With r2SCAN+rVV10, we obtain for TiTe$_{2}$ (R$\bar{3}$m) a formation energy of -0.82 eV/atom. Measurements on TiTe2 (P-3m1) find a formation enthalpy of -50.9 kcal/mol, or -0.736 eV/atom.

Calculations on Al3VO7 (R3m) with r²SCAN yield a shear modulus of 73 GPa and a Young's modulus of 191 GPa.

With r²SCAN, we obtain for SrSc$_{2}$TiS$_{6}$ (Cmcm) a volume of 24.2 Å³/atom.

Calculations on Mn$_{13}$O$_{16}$(PO$_{4}$)$_{2}$ (I$\bar{4}$c2) with r2SCAN+U yield a magnetic moment of 1.36 μB/atom.

Calculations on Ti2MnCo (Fm-3m) with r²SCAN yield a shear modulus of 98 GPa and a Young's modulus of 249 GPa.

Calculations on Mn$_{3}$GeTe (P4/nmm) with r2SCAN+rVV10 yield a shear modulus of 23 GPa and a Young's modulus of 56 GPa.

Calculations on BaMo$_{2}$(P$_{2}$O$_{7}$)$_{2}$ (C2/c) with r2SCAN+U yield a formation energy of -2.58 eV/atom.

Calculations on Ni$_{2}$NbSi (Pmn2$_{1}$) (spin-unpolarized) with r²SCAN yield a density of 7.84 g/cm³, a cohesive energy of 5.63 eV/atom and a states at Fermi level of 0.725 per eV per atom.

Calculations on ordered Sc$_{0.8}$In$_{0.2}$N (C2/m) with r²SCAN yield a magnetic moment of 0.00 μB/atom.

With r²SCAN, we obtain for MgTiWO6 (P3) a formation energy of -2.78 eV/atom.

Calculations on TiVN$_{2}$ (R$\bar{3}$m) with r²SCAN yield a formation energy of -1.62 eV/atom.

Calculations on CsPO$_{3}$ (C222$_{1}$) with r2SCAN0 yield a magnetic moment of 0.00 μB/atom.

Calculations on Ca$_{3}$Sb (Pnma) with r²SCAN yield a magnetic moment of 0.25 μB/atom.

Calculations on SnVO$_{3}$F (Pnma) with r2SCAN+rVV10 yield a calculated band gap of 1.49 eV.

Calculations on MnNBr (Pmmn) with HSE yield a calculated band gap of 0.30 eV.

Calculations on the (023) B$_{2}$O$_{3}$ surface (Cc) with r²SCAN yield a surface energy of 0.81 J/m2. As measured, B2O3 (phase not stated) has a mean surface energy of 0.096 J/m² (solid).

With r2SCAN+rVV10, we obtain for ErZrSbO5 (C2/m) a formation energy of -3.13 eV/atom.

With r²SCAN, we obtain for Sc$_{4}$B (P$\bar{3}$m1) a magnetic moment of 0.31 μB/atom.

With r2SCAN with spin-orbit coupling in second variation, we obtain for Co5Al (Cmmm) an orbital moment of the most magnetic atom in r2SCAN of 0.068 μB.

Calculations on PtO(NO3)2 (P21) with r2SCAN+rVV10 yield a magnetic moment of 0.00 μB/atom.

Calculations on CrZr$_{2}$AsSe$_{4}$ (R$\bar{3}$m) with r2SCAN+rVV10 yield a volume of 23.6 Å³/atom.

With r²SCAN, we obtain for Fe$_{3}$Pt$_{4}$ (R3) a magnetic moment of 1.57 μB/atom.

With the learned potential PET-OMATPES, at its own relaxed structure and not DFT's, we obtain for BaCo$_{4}$Pt$_{2}$ (P$\bar{3}$) a volume in a learned potential, at its own relaxed structure of 17.42 Å³ per atom, a formation energy in a learned potential, at its own relaxed structures of -0.335 eV per atom and an energy above rivals in a learned potential, at its own relaxed structures of 59 meV per atom.

Calculations on Ti3Ta2C4 (C2/m) with r²SCAN yield a shear modulus of 156 GPa and a Young's modulus of 382 GPa.

Calculations on the (001) surface of SrCu2S2 (I41/amd) with r²SCAN yield a surface energy of 0.47 J/m2.

With the RPA on formation and cohesion (on r2SCAN's orbitals), we obtain for ordered BaTe$_{0.2}$S$_{0.8}$ (P6$_{3}$/mmc) a cohesive energy by the RPA of 4.55 eV per atom and a formation energy by the RPA of -2.34 eV per atom.

Calculations on ScCo$_{2}$Sn (I4/mmm) with r²SCAN yield a volume of 15.0 Å³/atom. Experimentally, ScCo2Sn (Fm-3m) has a volume of 14.81 Å³/atom (diffraction).

Calculations on Co$_{3}$NiAlSi$_{3}$ (R3) (pair: Co Ni) with PET-OMATPES, in a cluster expansion on structures that the potential relaxed and DFT didn't yield an ordering energy by a learned potential's cluster expansion of -4 meV per atom.

With r2SCAN+U+rVV10, we obtain for Fe$_{3}$Sb$_{2}$O$_{4}$Br$_{4}$ (Cmce) a volume of 21.7 Å³/atom. Experiment gives it a volume of 21.85 Å³/atom (293 K, diffraction).

Calculations on Mn$_{2}$O(PO$_{4}$) (C2/c) with HSE yield a calculated least direct gap of 2.85 eV, a density of 3.99 g/cm³ and an energy above competing phases of 23 meV/atom.

Calculations on the (100) TcAs$_{3}$ surface (Pnma) with r²SCAN yield a surface energy of 0.94 J/m2.

Calculations on VCu$_{3}$P$_{2}$ (P2$_{1}$) with r²SCAN (remark: the magnetic order is undecided) yield a magnetic moment of 0.05 μB/atom.